Calculated properties

At the r²SCAN+D3(BJ)-ATM level, C18H10Te4 in P-1 shows a heat of formation of 0.15 eV/atom.
According to r²SCAN+rVV10, AuNi4Hf in F-43m, #216 has a heat of formation of -0.44 eV/atom.
According to PBEsol+D3, ordered Hg0.4Zn0.6Se in R3m, #160 (remark: doubtful: it includes the strain energy of another functional's geometry) has a heat of formation of -0.39 eV/atom.
At the SevenNet-0 (machine-learned potential) level, AlNiRhMn in Pmmm, #47 (remark: doubtful: it relaxed to a cell whose proportions differ from the given one's by over 8%) shows a heat of formation of -0.49 eV/atom.
At the r²SCAN level, CdPb4Se2Te3 in R3m, #160 shows a heat of formation of -0.55 eV/atom.
According to HSE, trinickel aluminide in I4/mmm, #139 has a heat of formation of -0.35 eV/atom. When Ni3Al (L1_2, Pm-3m) is measured, the formation enthalpy is -36.6 kcal/mol, or -0.397 eV/atom.
At the MACE-MPA-0 (machine-learned potential) level, Mg2SnPb2Se5 in I4mm, #107 shows a heat of formation of -0.73 eV/atom.
At the GGA-PBEsol level, TiNi in P4/nmm shows a heat of formation of -0.31 eV/atom. Measurements on TiNi (CsCl type, Pm-3m) find a formation enthalpy of -15.9 kcal/mol (298 K).
According to r²SCAN-L, La2Ir3Pd4 in Fmmm (remark: doubtful: it includes the strain energy of another functional's geometry) has a heat of formation of -0.57 eV/atom.
According to PET-MAD-S 1.6 (machine-learned potential), Sn4GaMg3Sr2 in P-4m2, #115 has a heat of formation of -0.42 eV/atom.
According to AM05, NiPd2Sn2Co3 in P-4m2, #115 (remark: doubtful: it includes the strain energy of another functional's geometry) has a heat of formation of -0.01 eV/atom.
At the MS2 level, CdAgTlS2 in P2/c, #13 (remark: doubtful: it includes the strain energy of another functional's geometry) shows a heat of formation of -0.28 eV/atom.
At the BEEF-vdW level, InMnOSe in P4/nmm shows a heat of formation of -0.67 eV/atom.
According to TM, Zn3Mg3Se4Te2 in P3m1, #156 (remark: doubtful: it includes the strain energy of another functional's geometry) has a heat of formation of -0.81 eV/atom.
According to GGA-PBEsol, NiCoRe6 in P-6m2, #187 has a heat of formation of 0.05 eV/atom.
According to GGA-PBEsol, ZnAg4Sc5 in P4/mmm, #123 has a heat of formation of -0.32 eV/atom.
According to MACE-MPA-0 (machine-learned potential), InCuPb2O3S in P4/nmm, #129 (remark: doubtful: it relaxed to a cell whose proportions differ from the given one's by over 8%) has a heat of formation of -1.00 eV/atom.
At the MS1 level, Ni5CrTi6 in Cmmm, #65 (remark: doubtful: it includes the strain energy of another functional's geometry) shows a heat of formation of -0.32 eV/atom.
According to DFT-LDA, calcium indate in Fd-3m, #227 has a heat of formation of -2.36 eV/atom.
According to GGA-PBEsol, NbGaCa2O6 in I4/m, #87 has a heat of formation of -2.80 eV/atom.
At the r²SCAN+rVV10 level, Mo2ZrS8 in C2/m, #12 shows a heat of formation of -0.69 eV/atom.
According to r²SCAN+rVV10, WMn3O6 in R-3, #148 (remark: not the ground state) has a heat of formation of -2.17 eV/atom.
At the HSE level, bismuth monotelluride in P63/mmc, #194 (remark: doubtful: it includes the strain energy of another functional's geometry) shows a heat of formation of 0.17 eV/atom. Experimentally, BiTe (P-3m1) has a formation enthalpy of -34 kJ/mol (298 K, EMF of concentration cells).
At the r²SCAN level, Sc6Cu2ZnAg3 in I4mm shows a heat of formation of -0.30 eV/atom.